When CuAl2-type Ta<sub>2</sub>Ni is calculated with r2SCAN+rVV10, the bulk modulus is 237 GPa.
When the (110) face of iridium copper boride IrCuB (space group Fdd2) is calculated with r2SCAN, the work function Φ is 4.74 eV.
We ran r2SCAN+rVV10 on Zr3WN6 (space group Ia-3) and found that its magnetic moment per atom is 0.00 μB per atom.
When CaTi(BO<sub>3</sub>)<sub>2</sub> (space group R-3) is calculated with r2SCAN+U+rVV10, the volume per atom is 10.4 Å^3/atom.
When Hf3N4 (space group Cmcm) is calculated with a learned potential, on a structure that the potential relaxed and DFT didn't, the V<sub>MLIP</sub> (MLIP-relaxed geometry, not DFT-relaxed) is 11.84 Å^3/atom, the E<sub>f</sub> (MLIP energy and geometry, not DFT-relaxed) is -1.777 eV per atom and the machine-learned force field energy above the hull of competing phases (MLFF-optimised geometry, not optimised by DFT) is 11 meV/atom. Experimentally, Hf3N4 (I-43d) has a volume of 10.75 Å³/atom (diffraction).
When Zr3SnO8 (space group P2) is calculated with PBEsol, the ρ<sub>calc</sub> is 5.93 g/cm3 and the decomposition energy ΔE<sub>d</sub> (compound minus competing phases) is 54 meV/atom.
We ran G0W0@r2SCAN on intermetallic TaPt (space group Pmma) (start: r²SCAN) and found that its G0W0 electron lifetime at 2 eV is 5.9 fs, its mean free path for inelastic scattering of 2 eV electrons at the G0W0 level is 2.8 nm, its quasihole lifetime at 2 eV from one-shot GW is 6.7 fs, its inelastic mean free path (IMFP) of 2 eV holes from G₀W₀ is 3.6 nm and its mean free path for inelastic scattering of 5 eV electrons at the G0W0 level is 0.9 nm.
When the calcium vanadium oxide Ca<sub>2</sub>VO<sub>3</sub> (space group C2/m) (temperature: 300) is calculated with Boltzmann equation in r2SCAN+U, the mean fractional linewidth ⟨Γ/ω⟩ at room temperature from the r2SCAN+U phonon Boltzmann equation is 0.97 %.